DFT results

AgAlCo in I4mm, no. 107 | DFT-PBEsol (remark: without LO-TO splitting) | highest-frequency Γ mode without LO–TO splitting 313 1/cm
GeMgO3 in C2/m, no. 12 | PBE0 | calculated direct band gap 5.223 eV [expt.: GeMgO3 (Pbca): optical gap = 5.68 eV (polycrystal, 295 K, diffuse reflectance)]
CaCuOSe in Pmmm, no. 47 | MACE-MPA-0 (machine-learned potential) (remark: without LO-TO splitting) | highest-frequency Γ mode without LO–TO splitting 364 1/cm
MoS4W, 2D slab | DFT-PBEsol | electron affinity (EA) 4.15 eV
AlIn4Sb5 in Imm2, no. 44 | DFT-PBEsol | average volume per atom 33.5 A^3/atom
Fe4N in Pm-3m | SevenNet-l3i5 (machine-learned potential) | polycrystalline shear modulus in the Voigt-Reuss-Hill approximation 54.90 GPa | E_Hill 159.4 GPa | elastic constant C11 649.9 GPa | elastic constant C12 498.9 GPa | elastic constant C44 44.27 GPa [expt.: Young's modulus = 159 GPa (powder, nanoindentation)]
CGe2 in I4/mmm, no. 139 | DFT-r2SCAN (remark: doubtful) | average DOS within approximately ±0.2 eV of the Fermi level 0.378 states/eV per atom
NaNbO3 in R3m, no. 160, +2.4% equibiaxial strain in (0001), other strain components zero | DFT-PBE | calculated energy band gap 2.63 eV [expt.: unstrained NaNbO3 (perovskite, Pbcm): band gap = 3.3 eV]
B2Al2N3P in Pmm2 | PET-OMAD-S (machine-learned potential) | average volume per atom 9.5 A^3/atom
MgO2Sn in P4mm, no. 99, at a pressure of 1 GPa | PBE+D3(BJ) | length of lattice vector a 3.856 angstrom | unit-cell edge length c 4.421 angstrom | ρ 4.422 g/cc | mean NN distance 2.054 angstrom | distance from tin to the closest atom in its first coordination shell 2.212 angstrom | longest center-to-vertex distance in the Sn coordination polyhedron 2.212 angstrom
MgCdZn2O4 in R3m | PBE+D3 (remark: doubtful: it includes the strain energy of another functional's geometry) | formation energy from the elements -1.75 eV/atom
Ag3Pd3Sn2 in Pmm2, no. 25 | LDA (VWN) | average DOS within approximately ±0.2 eV of the Fermi level 0.423 states/eV per atom